{"compound": "AcSBr", "space_group": "P4/nmm, No. 129", "system": "+2.4% uniaxial strain along [001]", "method": "r2SCAN", "static k value": 12.5}
{"compound": "C2H6Zn", "space_group": "P21/c", "system": "at 1 GPa", "method": "PET-OMat-S+D3(BJ) (machine-learned potential)", "volume per atom [Å^3/atom]": 8.8}
{"compound": "ordered W₀.₅Mo₀.₅O₃", "space_group": "R3m, No. 160", "system": "at 6 GPa", "method": "PBEsol", "lowest optical phonon frequency at Γ (imaginary shown as negative) [cm⁻¹]": -97.83}
{"compound": "HfPd₂Au", "space_group": "Fmmm, No. 69", "method": "r2SCAN+SOC", "electronic density of states near the Fermi level (within about 0.4 eV) [states/eV per atom]": 0.289}
{"compound": "Zr₃Hf₂AlC₂", "space_group": "P3m1, No. 156", "method": "r2SCAN", "formation energy from the elements [eV/atom]": -0.67}
{"compound": "Sr3WO6", "space_group": "C2/m", "method": "r2SCAN", "reciprocal of the direction-averaged inverse hole effective mass [m_e]": 2.541, "highest Gamma-point phonon wavenumber of the calculated cell [cm⁻¹]": 810.1}
{"compound": "La₂Co₂SnSi", "space_group": "P4mm, No. 99", "method": "r2SCAN", "electronic density of states near the Fermi level (within about 0.2 eV) [states/eV per atom]": 0.555, "spin polarization near E_F [%]": -23.39, "highest spin magnetic moment among all atomic sites [μ_B]": 1.493}
{"compound": "Ba₅In", "space_group": "P4/mmm, No. 123", "system": "-2.4% biaxial strain in the (100) plane", "method": "r2SCAN", "electronic density of states near the Fermi level (within about 0.2 eV) [states/eV per atom]": 1.437, "strain energy [meV atom⁻¹]": 5.247, "mean in-plane stress σ_∥ (positive = tensile) [GPa]": -0.612}
{"compound": "B11 TiAu", "method": "PBEsol", "electronic density of states near the Fermi level (within about 0.2 eV) [states/eV per atom]": 0.523, "Fermi velocity averaged over the Fermi surface [10⁵ m/s]": 4.238, "polycrystalline shear modulus in the Voigt-Reuss-Hill approximation [GPa]": 71.18, "Young's modulus (Voigt–Reuss–Hill average) [GPa]": 186.3, "stiffness matrix element C11 [GPa]": 208.1, "stiffness matrix element C12 [GPa]": 141.0}
{"compound": "Nb₃MoRu₂", "space_group": "Cmmm, No. 65", "method": "r2SCAN+SOC", "electronic density of states near the Fermi level (within about 0.2 eV) [states/eV per atom]": 0.675}
{"compound": "Ag₂O₃ (silver(III) oxide)", "space_group": "Fdd2, No. 43", "method": "PBEsol", "lowest optical phonon frequency at Γ (imaginary shown as negative) [cm⁻¹]": 104.8, "average κ_L at 300 K [W/mK]": 21.72, "isotropic average of the lattice thermal conductivity tensor at 300 K in the absence of isotopic disorder [W/mK]": 22.04}
{"compound": "MgLuAlO₄", "space_group": "Imma, No. 74", "system": "-1% uniaxial strain along [010]", "method": "r2SCAN50", "theoretical minimum direct band gap [eV]": 8.506}
{"compound": "InGa₂Al₂P₅", "space_group": "Imm2, No. 44", "method": "PBEsol", "m_e* [m_e]": 0.34}
{"compound": "ordered Hg₀.₅Zn₀.₅Te", "space_group": "Pmc2₁, No. 26", "method": "PET-OMat-S (machine-learned potential)", "formation energy from the elements [eV/atom]": -0.31}
{"compound": "LaYIn₂S₆", "space_group": "Pmn2₁, No. 31", "method": "r2SCAN", "average nearest-neighbor distance around La (CN = 6) [angstrom]": 2.954}
{"compound": "ordered Ca₀.₂₅Ba₀.₇₅", "space_group": "Fm3̄m, No. 225", "method": "LDA", "volume per atom [Å^3/atom]": 49.6}
{"compound": "ScAgS₂", "space_group": "P3m1, No. 156", "method": "PET-OMat-S (machine-learned potential)", "volume per atom [Å^3/atom]": 21.1}
{"compound": "β-gallium oxide", "space_group": "C2/m, No. 12", "system": "+1% biaxial strain in the (001) plane", "measured": "unstrained Ga2O3 (β, C2/m): smallest direct gap = 4.9 eV (ARPES)", "method": "PBEsol", "theoretical minimum direct band gap [eV]": 2.095}
{"compound": "Fe₂Mn₃Ni", "space_group": "C2/m, No. 12", "method": "SOGGA11", "remark": "not the ground state; doubtful", "magnetic moment per atom [Bohr magnetons per atom]": 0.24}
{"compound": "MgHg2O3", "space_group": "Immm", "method": "WC", "remark": "doubtful: it relaxed to a cell whose proportions differ from the given one's by over 8%", "formation energy from the elements [eV/atom]": -1.21}
{"compound": "ZrIr₂Ga", "space_group": "I4/mmm, No. 139", "method": "PET-OMat-S (machine-learned potential)", "volume per atom [Å^3/atom]": 16.1}
{"compound": "In3AsSb2", "space_group": "P3m1", "method": "r2SCAN", "volume per atom [Å^3/atom]": 33.0}
{"compound": "alpha-nitrogen", "space_group": "Pa3̄, No. 205", "measured": "N2 (Pa-3): optical gap = 8.5 eV (film, 6 K, VUV absorption)", "method": "HSE06+D3", "remark": "doubtful: two programs disagree under rev-vdW-DF2", "theoretical band gap [eV]": 9.57}
{"compound": "Te2Se", "space_group": "R3m", "system": "-2.4% biaxial strain in the (0001) plane", "method": "r2SCAN+D3(BJ)", "theoretical band gap [eV]": 0.60}